Simulation summary

[r²SCAN+rVV10] CdInSbSe (R3m, rhombohedral): K/G = 2.57, longitudinal speed of sound = 3.61 km/s, S-wave velocity VS = 1.83 km/s, Debye sound velocity vD = 2.05 km/s, TD = 193 K, lower limit of lattice thermal conductivity = 0.40 W/m-K
[r²SCAN] SrMgPt (Pnma) (remark: metallic, and in good metals electrons carry most of the heat): K/G = 2.09, longitudinal speed of sound = 3.62 km/s, S-wave velocity VS = 1.95 km/s, Debye sound velocity vD = 2.18 km/s, TD = 225 K, lower limit of lattice thermal conductivity = 0.50 W/m-K
[r²SCAN] Au6Ca2Pd (P-3m1, trigonal) (remark: metallic, and in good metals electrons carry most of the heat): K/G = 5.72, longitudinal speed of sound = 3.19 km/s, S-wave velocity VS = 1.20 km/s, Debye sound velocity vD = 1.36 km/s, TD = 149 K, lower limit of lattice thermal conductivity = 0.42 W/m-K
[r²SCAN+rVV10] NbSSe (P6_3mc, hexagonal): K/G = 1.56, longitudinal speed of sound = 4.04 km/s, S-wave velocity VS = 2.37 km/s, Debye sound velocity vD = 2.63 km/s, TD = 284 K, lower limit of lattice thermal conductivity = 0.64 W/m-K; vs experimental value: NbSSe (alloy, P63/mmc): Debye temperature = 236 K (calorimetric, T^3 term of the normal-state low-temperature heat capacity)
[r²SCAN+rVV10] BrHORb2 (P2_1/m, monoclinic): K/G = 2.26, longitudinal speed of sound = 2.90 km/s, S-wave velocity VS = 1.53 km/s, Debye sound velocity vD = 1.71 km/s, TD = 173 K, lower limit of lattice thermal conductivity = 0.38 W/m-K
[r²SCAN] Ru3Ta (R-3m, rhombohedral) (remark: metallic, and in good metals electrons carry most of the heat): K/G = 2.62, longitudinal speed of sound = 5.69 km/s, S-wave velocity VS = 2.86 km/s, Debye sound velocity vD = 3.21 km/s, TD = 392 K, lower limit of lattice thermal conductivity = 1.1 W/m-K
[r²SCAN] Al2AuLa8 (C2/m, monoclinic) (remark: metallic, and in good metals electrons carry most of the heat): K/G = 2.57, longitudinal speed of sound = 2.98 km/s, S-wave velocity VS = 1.51 km/s, Debye sound velocity vD = 1.69 km/s, TD = 159 K, lower limit of lattice thermal conductivity = 0.33 W/m-K
[r²SCAN] Ga3Mg3Zr2 (Pmmm, orthorhombic) (remark: metallic, and in good metals electrons carry most of the heat): K/G = 1.37, longitudinal speed of sound = 5.64 km/s, S-wave velocity VS = 3.43 km/s, Debye sound velocity vD = 3.79 km/s, TD = 426 K, lower limit of lattice thermal conductivity = 0.99 W/m-K
[r²SCAN] Li2Ca2P6O18·8H2O (P-1): K/G = 1.95, longitudinal speed of sound = 5.38 km/s, S-wave velocity VS = 2.97 km/s, Debye sound velocity vD = 3.31 km/s, TD = 456 K, lower limit of lattice thermal conductivity = 1.3 W/m-K
[r²SCAN+U] GeO2V (C2/m, monoclinic) (remark: metallic, and in good metals electrons carry most of the heat): K/G = 2.11, longitudinal speed of sound = 6.36 km/s, S-wave velocity VS = 3.43 km/s, Debye sound velocity vD = 3.83 km/s, TD = 496 K, lower limit of lattice thermal conductivity = 1.4 W/m-K
[r²SCAN] Ge4LaPd4Sr (P4/mmm, tetragonal) (remark: metallic, and in good metals electrons carry most of the heat): K/G = 2.51, longitudinal speed of sound = 4.35 km/s, S-wave velocity VS = 2.22 km/s, Debye sound velocity vD = 2.49 km/s, TD = 274 K, lower limit of lattice thermal conductivity = 0.67 W/m-K
[r²SCAN] FeGa10La2 (I4/mmm, tetragonal) (remark: metallic, and in good metals electrons carry most of the heat): K/G = 2.27, longitudinal speed of sound = 4.26 km/s, S-wave velocity VS = 2.24 km/s, Debye sound velocity vD = 2.51 km/s, TD = 278 K, lower limit of lattice thermal conductivity = 0.68 W/m-K